Simulation summary

trigonal Zn$_2$SeTe (P3m1), under uniaxial strain of -1.2% in the [0001] direction by PET-OMat-S+D3(BJ) (machine-learned potential) → atomic volume 25 A^3/atom
HfSeS (P-3m1), +3% biaxial strain in the (0001) plane by PBE+D3(BJ) → hole eff. mass (directional harmonic avg.) 0.282 m₀, strain energy E$_s$ 18.55 meV atom⁻¹, avg. in-plane stress (+ = tension) 4.105 GPa
monoclinic silver hafnium tungsten oxide (Ag$_2$HfWO$_6$) (C2) by GGA-PBE → first-shell ⟨d⟩ at the Ag site 2.757 angstrom
cubic niobium iron phosphide (NbFeP) (F$\bar{4}$3m) by BLYP → atomic volume 15 A^3/atom
monoclinic yttrium scandium tantalum oxide (YScTa$_2$O$_8$) (P2), +1.5% biaxial strain parallel to (001), zero out-of-plane strain by GW (G0W0@PBE) → computed band gap E$_g$ 5.9 eV
hexagonal tungsten silver sulfide (W$_3$AgS$_3$) (P6$_3$/m) by GFN1-xTB (tight binding) → lowest zone-centre optic mode frequency (negative when imaginary) 24.32 cm-1
trigonal zirconium molybdenum nitride (ZrMoN$_2$) (P3m1), applied [0001]–[1$\bar{1}$00] shear of +1.12% by PET-OMAD-S (machine-learned potential) → strain energy E$_s$ 0.746 meV atom⁻¹, shearing stress (τ) 1.936 GPa
monoclinic AlGa$_2$PAs$_2$ (C2) by GGA-PBEsol → hole eff. mass (directional harmonic avg.) 0.174 m₀
Ga4Te2SeS (P3m1) by PBE+D3(BJ) → atomic volume 27 A^3/atom
Cd3HgS2Se2 (Cm) by GLLB-SC → computed direct gap E$_g$,dir 1.124 eV
rhombohedral Mg-Zn compound MgZn (R$\bar{3}$m) by GGA-PBE → formation energy 0.0 eV atom⁻¹ [measured: MgZn (phase not stated): formation enthalpy = -4 kcal/mol (298 K)]
AlB4P5 (R3m) by GGA-PBE → density of states within about 0.2 eV of the Fermi energy 0.111 states/eV per atom
monoclinic Ni$_5$Ir$_3$Ge$_2$Si$_6$ (Pm) by GGA-PBE → formation energy -0.5 eV atom⁻¹
monoclinic PdPtTe$_2$Se$_2$ (Pm), under uniaxial strain of +2.4% in the [010] direction by LAK → density of states within about 0.2 eV of the Fermi energy 0.363 states/eV per atom
orthorhombic In$_6$NP$_5$ (C222) by GFN1-xTB (tight binding) → atomic volume 25 A^3/atom
B3 titanium mononitride by GGA-PBEsol → atomic volume 12 A^3/atom [measured: TiN (Fm-3m): volume = 9.49 Å³/atom (diffraction)]
WAs (I41md) by WC → computed band gap E$_g$ 0.0 eV
cubic Zn$_3$Sb$_2$P$_4$ (P$\bar{4}$3m) by rVV10 (remark: doubtful) → density of states within about 0.2 eV of the Fermi energy 0.178 states/eV per atom
InAl3N4 (P3m1) by GGA-PBE → atomic volume 12 A^3/atom
orthorhombic tungsten molybdenum oxide (W$_2$MoO$_9$) (Cmmm), (010) biaxial strain, ε = +1% by HSE06@PBE → computed direct gap E$_g$,dir 2.522 eV
rhombohedral sodium manganese iron oxide (NaMn$_3$Fe$_2$O$_8$) (R3m), at p = 3 GPa by GGA-PBE → magnetic moment per atom 0.9 μ_B/atom
rhombohedral hafnium tantalum vanadium carbide (HfTaVC$_2$) (R3m) by SCAN → density of states within about 0.2 eV of the Fermi energy 0.367 states/eV per atom
gamma′-Ni$_3$Al (Pm$\bar{3}$m) by r²SCAN → magnetic moment per atom 0.2 μ_B/atom [measured: saturation moment per atom = 0.0563 μB (magnetization measurement)]
omega-niobium metal by SCAN → atomic volume 18 A^3/atom [measured: Nb (Im-3m): volume = 18.56 Å³/atom (diffraction)]